formula	symmetry	case	functional	ionisation energy [eV]	measured
ZrS2 (zirconium sulfide)	P6_3mc	ultrathin sheet, layer number N = 1	LDA	6.6	ZrS2 (P-3m1): ionisation energy = 6.9 eV (single crystal, (001) face, photoemission threshold)